Calculated properties

According to LDA, Sn₃Se₄Te₂ (space group #156) (pressure: 3 GPa) (remark: doubtful: it relaxed to a cell whose proportions differ from the given one's by over 8%) has a density of states within about 0.2 eV of the Fermi level of 0.423 states/eV per atom.
According to revTPSS, zinc-blende GaSb (space group F-43m) has a volume of 28.7 Å³/atom.
At the BLYP level, SrScAgSe₃ (space group #63) shows a theoretical band gap of 1.15 eV.
According to HSE06, LiSnAs (space group #156) (same cell size and shape as LiSnP) has a theoretical band gap of 0.44 eV.
At the r2SCAN+D3(BJ) level, RuNO₂F₆ (space group #65) (pressure: 3 GPa) shows a lattice constant a of 6.716 Å, a lattice constant b of 6.375 Å, a lattice constant c of 5.406 Å, a density of 3.746 g/cm³, a mean distance to the nearest neighbour of 1.636 Å and a shortest distance from N to its first shell of neighbours of 1.113 Å.
According to PET-OMat-S (machine-learned potential), zinc-blende ZnTe has a mean lattice thermal conductivity at 300 K of 13.63 W/(m K) and a mean lattice thermal conductivity at 300 K with a single isotope of each element of 14.04 W/(m K). In the lab, it shows a thermal conductivity of 18 W/(m K) (300 K).
According to MACE-MPA-0 (machine-learned potential), W₂RhCu (space group #139) has a lowest optical phonon at the zone centre (negative if imaginary) of 101.4 cm⁻¹.
At the LDA level, Ba2In2O5 (space group P4/mmm) shows a theoretical band gap of 0.21 eV. In experiments on Ba2In2O5 (Ima2), the optical gap is 2.94 eV (at an unstated temperature, by diffuse reflectance spectroscopy, on a polycrystal).
According to PET-MAD-S 1.6 (machine-learned potential), Sc2GaCu3O6 (space group C2/m) has a volume of 12.1 Å³/atom.
At the r2SCAN level, HfTaNi₆ (space group #187) shows a volume of 12.3 Å³/atom.
At the r2SCAN level, NbRu₂ (space group #71) shows a density of states within about 0.2 eV of the Fermi level of 1.281 states/eV per atom, a mean Fermi velocity of 3.546 10⁵ m/s, a shear modulus (Hill average) of 80.20 GPa, a Young's modulus (Hill average) of 217.8 GPa, a Poisson's ratio (Hill average) of 0.358 and a longitudinal speed of sound in a polycrystal of 5.775 km/s.
According to WC, YScSe₂ (space group #160) has a theoretical band gap of 0.00 eV.
At the PBEsol level, AlSb (space group P42/mnm) shows a lowest optical phonon at the zone centre (negative if imaginary) of 11.61 cm⁻¹.
At the LDA level, cinnabar (HgS) (space group #154) (ε_biax = -0.8% in the (112̄0) plane) shows an energy relative to the unstrained cell of 0.664 meV/atom and a mean in-plane stress, positive in tension of -0.585 GPa.
According to r2SCAN, Sc₂Se₃ (space group #71) has an energy relative to the R-3 structure of 8.94 meV/atom.
According to r2SCAN+rVV10, SnGe3Se3Te (space group Pm) has an energy of formation of -0.19 eV/atom.